- ScBa2NbO6 (P4/mmm), +1.6% biaxial strain in the (001) plane: r2SCAN (001) out-of-plane strain -0.939 %
- LuGa2AlO6 (#146): PBEsol effective mass of electrons 0.30 m_e
- MnBr2 (manganese(II) bromide) (#12), under an applied pressure of 0.5 GPa: rev-vdW-DF2 lattice parameter a 6.594 Å, unit cell dimension b 3.806 Å, length of lattice vector c 6.124 Å, mass density 4.641 g/cm^3, average nearest-neighbor distance 2.666 Å, minimum first-shell coordination distance d_min of Br 2.666 Å; vs expt.: MnBr2 (P-3m1) at ambient pressure: density 4.385 g/cm³ (298 K, specific gravity 25/4 C)
- Mn5Fe5Si2C2 (#63): PBE lattice parameter a 9.952 Å, unit cell dimension b 7.856 Å, length of lattice vector c 7.380 Å
- SnPbSSe, sheet, +2.25% biaxial strain in its plane: LDA effective mass of electrons 0.14 m_e
- MoPtS3Se (#6): PBEsol magnetic moment per atom 0.0 μB/atom
- CdZnIn4O8 (F-43m), -0.75% uniaxial strain along [001]: MACE-MPA-0 (machine-learned potential) cell volume per atom 14 Å3/atom
- Cs2Pb2Br5I (#65), (010) biaxial strain, ε = -0.8%: PBEsol lattice parameter a 11.67 Å, unit cell dimension b 12.22 Å, length of lattice vector c 5.803 Å, mass density 4.841 g/cm^3, average nearest-neighbor distance 3.119 Å, minimum first-shell coordination distance d_min of I 3.141 Å
- Ge2SiC (#156): LDA near-Fermi-level density of states (DOS, window half-width ≈ 0.2 eV) 0.283 states/eV per atom
- InAlCO (#156): PBEsol theoretical E_gap 0.0 eV
- Mg2Pb2As3P (#160): PW91 DOS at EF 0.092 states/eV per atom
- VFe2Al (Fm-3m), -1.5% uniaxial strain along [001]: PBEsol mass density 7.078 g/cm^3, average nearest-neighbor distance 2.436 Å, minimum first-shell coordination distance d_min of Al 2.436 Å, distance from aluminum to the furthest atom in its first coordination sphere 2.436 Å, mean ε_trans 0.357 %
- KScTi2O6 (#121): CHGNet 0.3.0 (machine-learned potential) cell volume per atom 11 Å3/atom
- TaNbBi2 (#44): r2SCAN (remark: without LO-TO splitting) highest Γ-point phonon frequency 207 cm^-1
- Ta2TiVC4 (#10), (001) biaxial strain, ε = +3%: PBEsol cell volume per atom 11 Å3/atom
- CdZn3S2Te2 (Cmm2): PBE0@PBE theoretical E_gap 2.2 eV
- SnPt3Se8 (#12), (100) biaxial strain, ε = +2%: PBE+D3(BJ) lattice parameter a 20.70 Å, unit cell dimension b 3.876 Å, length of lattice vector c 6.707 Å, mass density 8.703 g/cm^3, average nearest-neighbor distance 2.563 Å, minimum first-shell coordination distance d_min of Se 2.539 Å
- TiSi (titanium monosilicide) (#65): PET-OMat-S (machine-learned potential) min. optical phonon freq. at Γ (imag. as negative) 143.6 cm^-1
- CaCd2P2 (#164), under an applied pressure of 3 GPa: HSE06 theoretical E_gap 1.8 eV; vs expt.: CaCd2P2 (P-3m1) at ambient pressure: band gap 1.58 eV (powder, photoluminescence)
- ZrTiN2 (#166), (0001) plane strained biaxially by +2%, remaining dimensions unchanged: PET-OMat-S (machine-learned potential) elastic strain energy 14.53 meV per atom, mean in-plane stress σ∥ (positive = tensile) 10.23 GPa
- La3BiO4Cl4 (#107): HSE06@PBE theoretical smallest direct gap 5.425 eV
- NbWS2Se2 (#156), (0001) biaxial strain, ε = -1.6%: GFN1-xTB (tight binding) near-Fermi-level density of states (DOS, window half-width ≈ 0.2 eV) 0.749 states/eV per atom, elastic strain energy 4.702 meV per atom, mean in-plane stress σ∥ (positive = tensile) -2.754 GPa
- Ga2GeSiO7 (Cm): r2SCAN+D3(BJ)-ATM mean clamped-ion dielectric constant 3.321, long-wavelength refractive index n∞ averaged over polarisation directions 1.822
- cubic spinel copper chromite: HSEsol theoretical E_gap 0.0 eV